First-principles data

With DFT (PBEsol), we obtain for orthorhombic TiVCr₂N₄ (space group Pmm2) (at 1.5 GPa) (remark: doubtful) a lattice constant a of 2.948 Å, a b-axis length of 4.101 Å, a unit-cell parameter c of 5.703 Å, a mass density of 6.235 g/cm3, a mean NN distance of 2.028 Å and a shortest bond length from Cr to its first coordination sphere of 2.007 Å. Calculations on tetragonal SiTe₂ (space group I-42d) (at 6 GPa) with HSE06 hybrid DFT yield a lattice constant a of 5.587 Å, a unit-cell parameter c of 10.55 Å, a mass density of 5.710 g/cm3, a mean NN distance of 2.483 Å and a Te-site bond length averaged over the 2 nearest neighbours of 2.483 Å. As measured, SiTe2 (phase not stated) at ambient pressure has a density of 4.39 g/cm³. With r2SCAN meta-GGA, we obtain for Ti3MoPd2 (space group P-3m1) (at 16 GPa) a lattice constant a of 4.342 Å, a unit-cell parameter c of 10.57 Å, a mass density of 8.703 g/cm3, a mean NN distance of 2.605 Å, a shortest bond length from Pd to its first coordination sphere of 2.600 Å and a longest Pd bond length in the first coordination shell of 2.686 Å. With DFT (PBEsol), we obtain for monoclinic Ba₂SrAl₂As₄ (space group C2/m) a lattice constant a of 16.17 Å, a b-axis length of 4.165 Å, a unit-cell parameter c of 7.812 Å, a mass density of 4.825 g/cm3, a mean NN distance of 2.711 Å and a β (conventional cell) of 110.5 deg. Calculations on orthorhombic C₆H₁₀N₂O₄ (space group Ibam) (at 2 GPa) with HSE06+D3 yield a lattice constant a of 8.193 Å, a b-axis length of 12.10 Å, a unit-cell parameter c of 6.642 Å, a mass density of 1.756 g/cm3, a mean NN distance of 1.123 Å and a shortest bond length from O to its first coordination sphere of 1.256 Å. Measurements on C6H10N2O4 (Ibam) find a = 8.251, b = 12.409, c = 7.026 Å (293 K, diffraction, on the paper's own axes). With r2SCAN meta-GGA, we obtain for rhombohedral Cd₂Zn₅S₇ (space group R3m) a lattice constant a of 3.893 Å, a unit-cell parameter c of 67.74 Å, a mass density of 4.348 g/cm3 and a mean NN distance of 2.358 Å. Calculations on tetragonal Ti₅Te₄ (space group I4/m) with DFT (PBEsol) yield a lattice constant a of 10.08 Å, a unit-cell parameter c of 3.658 Å, a mass density of 6.694 g/cm3 and a mean NN distance of 2.767 Å. Experiment gives Ti5Te4 (I4/m) a = 10.164, c = 3.772 Å (tetragonal). With r2SCAN meta-GGA, we obtain for monoclinic Cd₅HgO₆ (space group C2/m) (-0.8% biaxial strain in the (001) plane) a lattice constant a of 5.781 Å, a b-axis length of 9.991 Å, a unit-cell parameter c of 5.865 Å, a mass density of 8.925 g/cm3, a mean NN distance of 2.336 Å and a shortest bond length from Cd to its first coordination sphere of 2.305 Å. Calculations on trigonal HfMo₂O₈ (space group P-3m1) with HSE06+D3 yield a lattice constant a of 5.826 Å, a mass density of 4.600 g/cm3 and a mean NN distance of 1.769 Å. With r2SCAN meta-GGA, we obtain for tetragonal La₅Cd₂Sn (space group I4/mcm) a lattice constant a of 8.820 Å, a unit-cell parameter c of 13.33 Å, a mass density of 6.648 g/cm3, a mean NN distance of 3.267 Å, a shortest bond length from La to its first coordination sphere of 3.278 Å and a longest La bond length in the first coordination shell of 3.523 Å. Calculations on monoclinic Nb₁₂O₂₉ (space group C2/m) (+1.6% biaxial strain in the (100) plane) with r2SCAN meta-GGA yield a lattice constant a of 20.69 Å, a b-axis length of 3.877 Å, a unit-cell parameter c of 16.02 Å, a mass density of 4.477 g/cm3, a mean NN distance of 1.874 Å and a shortest bond length from O to its first coordination sphere of 1.755 Å. Measurements on Nb12O29 (C2/m) find a = 20.717 Å (diffraction, on the paper's own axes). With HSE06+D3, we obtain for C10H15N3O8 (space group P1) a lattice constant a of 5.272 Å, a b-axis length of 7.640 Å, a unit-cell parameter c of 8.374 Å, a mass density of 1.652 g/cm3, a mean NN distance of 1.103 Å and a shortest bond length from N to its first coordination sphere of 1.026 Å. Calculations on HfSnPt2S8 (space group P2/m) (+2% biaxial strain in the (001) plane) with r2SCAN+rVV10 yield a lattice constant a of 6.362 Å, a b-axis length of 3.659 Å, a unit-cell parameter c of 10.94 Å, a mass density of 6.157 g/cm3, a mean NN distance of 2.484 Å and a shortest bond length from Hf to its first coordination sphere of 2.546 Å. With r2SCAN meta-GGA, we obtain for tetragonal GeSi₄ (space group I-4m2) a lattice constant a of 3.876 Å, a unit-cell parameter c of 27.38 Å, a mass density of 2.986 g/cm3 and a mean NN distance of 2.366 Å. With DFT (PBEsol), we obtain for Ti3Co2Cu2 (space group I4/mmm) (at 9 GPa) a lattice constant a of 2.935 Å, a unit-cell parameter c of 19.87 Å, a mass density of 7.537 g/cm3, a mean NN distance of 2.482 Å, a shortest bond length from Co to its first coordination sphere of 2.458 Å and a longest Co bond length in the first coordination shell of 2.935 Å. Calculations on P (space group R-3m) with HSE06+D3 yield a lattice constant a of 8.411 Å, a unit-cell parameter c of 11.17 Å, a mass density of 1.803 g/cm3, a mean NN distance of 2.177 Å, a shortest bond length from P to its first coordination sphere of 2.177 Å and a longest P bond length in the first coordination shell of 2.178 Å. Measurements on P (white (cubic), I-43m) find a density of 1.82 g/cm³.